{"formula": "PtSbS", "sg": "P213, No. 198", "xc": "r²SCAN", "atomic volume [Å³ per atom]": 20.3}
{"formula": "Ni7Ga2O10", "sg": "P-3m1, No. 164", "xc": "r2SCAN+U", "atomic volume [Å³ per atom]": 9.9}
{"formula": "LaY4N5", "sg": "C2/m, No. 12", "xc": "r²SCAN", "atomic volume [Å³ per atom]": 15.4}
{"formula": "RbVCl3", "sg": "P63/mmc, No. 194", "measured": "volume 25.77 Å³/atom (diffraction)", "xc": "PBE+U", "atomic volume [Å³ per atom]": 27.8}